DFT results

Ir3 Mn1 (space group Cmcm, no. 63) / HISS / total magnetic moment per atom: 0.00 Bohr magnetons per atom
Co3 Fe1 Sc2 (space group R-3m, no. 166), under biaxial strain of +0.8% in the (0001) plane / PBEsol (remark: doubtful) / total magnetic moment per atom: 0.60 Bohr magnetons per atom
NbRuO4 (space group Cmmm), on the lattice of NbGeO4 / PBEsol+SOC / total magnetic moment per atom: 0.14 Bohr magnetons per atom
Mn2Ni3 (space group R-3m), -3.6% biaxial strain in the (10-10) plane, other dimensions held / r2SCAN (remark: doubtful) / total magnetic moment per atom: 0.80 Bohr magnetons per atom
Mn6Zn7 (space group R-3m) / PBEsol (remark: not the ground state; doubtful: two programs disagree under PBEsol) / total magnetic moment per atom: 0.83 Bohr magnetons per atom
FePtCu (space group Imm2), spins parallel / WC / total magnetic moment per atom: 1.10 Bohr magnetons per atom
FeNi5 (space group P4/mmm) / rMS-RPBEl / total magnetic moment per atom: 1.02 Bohr magnetons per atom
Co1 Mn3 Si4 Y2 (space group P-4m2, no. 115) / LDA / total magnetic moment per atom: 0.44 Bohr magnetons per atom
Co7 Ir2 Y3 (space group R-3m, no. 166) / PBEsol / total magnetic moment per atom: 0.49 Bohr magnetons per atom
Ge2 Mn1 Te4 (space group R-3m, no. 166), under biaxial strain of +0.5% in the (0001) plane / rev-vdW-DF2 / total magnetic moment per atom: 0.44 Bohr magnetons per atom
L12 FePt3, under an applied pressure of 7.5 GPa / MVS (remark: not the ground state) / total magnetic moment per atom: 1.26 Bohr magnetons per atom [experiment: FePt3 (disordered, Fm-3m) at ambient pressure: saturation moment per atom 1 μB (disordered by plastic deformation, 24.9 at.% Fe)]
α-NiMoO4 (space group C2/m), +2.4% biaxial strain in the (001) plane / PBEsol / total magnetic moment per atom: 0.33 Bohr magnetons per atom
La2 Ni1 O6 Sn1 (space group P4/mmm, no. 123) / AM05 / total magnetic moment per atom: 0.05 Bohr magnetons per atom
Cd1 F6 Mo1 (space group R-3, no. 148), under biaxial strain of +1.6% in the (0001) plane, other dimensions fixed / PBEsol / total magnetic moment per atom: 0.25 Bohr magnetons per atom
Fe5 Nb4 Zr1 (space group P4/mmm, no. 123), under an applied pressure of 6 GPa / N12 / total magnetic moment per atom: 0.38 Bohr magnetons per atom
Ni7 Si1 (space group Fm-3m, no. 225), +2.4% [111] uniaxial strain, lateral dimensions fixed / PBEsol / total magnetic moment per atom: 0.33 Bohr magnetons per atom
UAg2Si2 (space group I4/mmm) / HSE06 / total magnetic moment per atom: 0.00 Bohr magnetons per atom
Ga1 Ni2 Ru1 (space group P4/mmm, no. 123), in the unit cell of FeNi2Ga / HSE06 (remark: doubtful) / total magnetic moment per atom: 0.67 Bohr magnetons per atom
MnGe (space group P6/mmm), spins ferromagnetic / LDA+SOC / total magnetic moment per atom: 0.86 Bohr magnetons per atom [experiment: MnGe (cubic B20 (FeSi type), P213): saturation moment per atom 1 μB (ceramic, high-field magnetisation)]
Rh2 Sn1 U2 (space group P4/mbm, no. 127), under biaxial strain of +4.5% in the (001) plane / LDA / total magnetic moment per atom: 0.44 Bohr magnetons per atom
Co2 Mn1 Sn1 (space group I4/mmm, no. 139) / PBEsol (remark: not the ground state) / total magnetic moment per atom: 0.00 Bohr magnetons per atom [experiment: Co2 Mn1 Sn1 (L2_1 Heusler, Fm-3m): saturation moment per atom 1.25 μB (magnetic measurements)]
MnH2 (space group I4/mmm), at 10 GPa / PBEsol (remark: not the ground state) / total magnetic moment per atom: 0.00 Bohr magnetons per atom
Al1 Cu3 Mn2 (space group P4mm, no. 99) / mBEEF / total magnetic moment per atom: 1.22 Bohr magnetons per atom
Mn3 Pt1 (space group Pm-3n, no. 223), ↑↑↓ spin order / LDA / total magnetic moment per atom: 0.25 Bohr magnetons per atom